First-principles data

DFT-PBEsol run on cementite (Fe3C) in Pnma finished: spin moment of Fe = 1.72 μB
DFT-PBEsol run on Fe4O5 in Cmcm finished: spin moment of Fe = 3.33 μB, spin moment of O = 0.15 μB
revPBE+D3 run on CuFeSe2 in P-42m (remark: D3 may have made this false) finished: spin moment of Fe = 2.66 μB
r2SCAN+U run on inverse spinel MgFe2O4 in Imma finished: spin moment of Fe = 3.94 μB [experiment: MgFe2O4 (spinel, Fd-3m): ordered moment 2.48 μB (for Fe, Fe3+ on octahedral B site, 14 mol% Mg on A sites, neutron diffraction)]
revPBE+D3 run on β-FeB in Pnma finished: spin moment of Fe = 1.17 μB [experiment: ordered moment 1.1 μB (for Fe, 4 K, magnetisation)]
HSE06+D3 run on spinel Fe2GeO4 (remark: D3 may have made this false) finished: spin moment of Fe = 3.48 μB [experiment: ordered moment 3 μB (for Fe, give or take 0.1, in a non-coplanar order with six propagation vectors, by neutron diffraction, on a single crystal)]
r2SCAN+rVV10 run on o-Fe7C3 in Pnma finished: spin moment of Fe = 2.43 μB
PBE0 run on kagome Fe3Sn2 finished: spin moment of Fe = 3.02 μB [experiment: ordered moment 2.02 μB (rhombohedral, for Fe, 4.2 K)]
DFT-PBE run on Tb3Fe5O12 in Ia-3d (remark: 4f moments left out) finished: spin moment of Fe = 3.54 μB
optB88-vdW run on Fe2As in P4/nmm finished: spin moment of Fe = 2.20 μB [experiment: ordered moment 1.28 μB (Cu2Sb type, for Fe, M(I) site)]
r2SCAN+U run on wolframite-type FeWO4 finished: spin moment of Fe = 3.45 μB [experiment: ordered moment 4.75 μB (for Fe, 30 K, neutron powder diffraction)]
r2SCAN with its own U and V run on mullite-type Bi2Fe4O9, at the r2SCAN+U geometry finished: spin moment of Fe = 4.01 μB [experiment: ordered moment 3.73 μB (single crystal, for Fe, 15 K, single-crystal neutron diffraction)]
LAK run on brownmillerite Ca2Fe2O5 finished: spin moment of Fe = 3.85 μB [experiment: ordered moment 4.5 μB (for Fe, 4.2 K)]
rVV10 run on SrFe12O19 in P63/mmc finished: spin moment of Fe = 3.15 μB, spin moment of O = 0.10 μB
RPBE run on hexagonal FeGe in P6/mmm finished: spin moment of Fe = 1.61 μB [experiment: ordered moment 1.67 μB (hexagonal, for Fe, 4.2 K)]
vdW-DF-cx run on magnetite (Fe3O4) in Fd-3m finished: spin moment of Fe = 3.35 μB [experiment: ordered moment 3.7 μB (powder, for Fe, 298 K, B (octahedral) site, room temperature uncertain)]
DFT-PBEsol run on ilmenite FeTiO3 finished: spin moment of Fe = 3.32 μB [experiment: ordered moment 4 μB (ilmenite, for Fe)]
vdW-DF3-opt2 run on schreibersite (Fe3P) finished: spin moment of Fe = 2.12 μB [experiment: ordered moment 1.84 μB (Fe3P type, for Fe, Fe(II) site, neutron diffraction)]
B3LYP run on orthorhombic LaFeO3 finished: spin moment of Fe = 3.92 μB [experiment: ordered moment 4 μB (for Fe, 290 K, neutron powder diffraction)]
optB88-vdW run on hematite (Fe2O3) finished: spin moment of Fe = 3.27 μB [experiment: ordered moment 4.9 μB (α, for Fe, 4.2 K)]
revPBE run on Fe3Al2Si3O12 in Ia-3d finished: spin moment of Fe = 3.48 μB
vdW-DF-cx run on CaFeSi2O6 in C2/c finished: spin moment of Fe = 3.38 μB
vdW-DF-cx run on Fe2(SeO3)3 in P63/m finished: spin moment of Fe = 3.63 μB
DFT-PBE run on siderite (FeCO3) in R-3c finished: spin moment of Fe = 3.37 μB [experiment: ordered moment 5 μB (calcite type, for Fe, neutron diffraction)]